## Mg2AsI (space group P3m1), -0.75% biaxial strain in the (10-10) plane
r²SCAN0 results
theoretical smallest valence-to-conduction band gap at the same k-point: 3.558 eV

## ordered Ge0.125Si0.875C (space group P3m1), -0.75% uniaxial strain along [0001]
PBE results
theoretical smallest valence-to-conduction band gap at the same k-point: 3.323 eV

## Pb2TiSnO6 (space group P4mm), +1% uniaxial strain along [001]
TPSS results
theoretical smallest valence-to-conduction band gap at the same k-point: 2.225 eV

## GeSi11 (space group Pmm2), +2% uniaxial strain along [010]
GW (G0W0 from PBE) results
theoretical smallest valence-to-conduction band gap at the same k-point: 0.855 eV

## BiIn2GaSe6 (space group R3), +5.4% shear strain between [11-20] and [0001]
PBE results
theoretical smallest valence-to-conduction band gap at the same k-point: 0.928 eV

## CsCl-type RbI (space group Pm-3m)
HSE06@PBE results
theoretical smallest valence-to-conduction band gap at the same k-point: 4.577 eV
expt.: RbI (rocksalt, Fm-3m): band gap 6.1 eV

## GaAl2As3 (space group I-4m2), -2% biaxial strain in the (001) plane
GW (G0W0 from PBE) results
theoretical smallest valence-to-conduction band gap at the same k-point: 2.087 eV

## half-Heusler HfPtGe
GW (G0W0 from PBE) results
theoretical smallest valence-to-conduction band gap at the same k-point: 1.431 eV

## RbLiTa2O6 (space group R32), on the lattice of KLiTa2O6
LAK results
theoretical smallest valence-to-conduction band gap at the same k-point: 3.105 eV

## GaC2N (space group P2221)
PBEsol results
theoretical smallest valence-to-conduction band gap at the same k-point: 0.627 eV

## PbSnO3 (space group Pm-3m), at 5 GPa
HSE06@PBE results
theoretical smallest valence-to-conduction band gap at the same k-point: 4.127 eV
expt.: PbSnO3 (Fd-3m) at ambient pressure: band gap 2.8 eV (powder, UV-vis diffuse reflectance)

## ordered GaP0.8As0.2 (space group Cm)
HSE06@PBE results
theoretical smallest valence-to-conduction band gap at the same k-point: 2.365 eV
expt.: GaP0.8As0.2 (alloy, F-43m): smallest direct gap 2.44 eV (polycrystal, 1e+17 carriers per cm³, 300 K, electroreflectance)

## β-InSe (space group P63/mmc), -4.5% biaxial strain in the (0001) plane
LDA (VWN) results
theoretical smallest valence-to-conduction band gap at the same k-point: 0.922 eV
expt.: unstrained InSe (P63/mmc): band gap 1.28 eV

## SnCdSSe, free-standing 2D crystal, +1.6% biaxial strain in its plane
PBEsol results
theoretical smallest valence-to-conduction band gap at the same k-point: 0.812 eV

## TaVO5 (space group Pm), at 9 GPa
LDA results
theoretical smallest valence-to-conduction band gap at the same k-point: 1.309 eV

## rock salt RbBr, -3% uniaxial strain along [001], other dimensions held
PBEsol results
theoretical smallest valence-to-conduction band gap at the same k-point: 4.231 eV
expt.: unstrained RbBr (rocksalt, Fm-3m): band gap 7.4 eV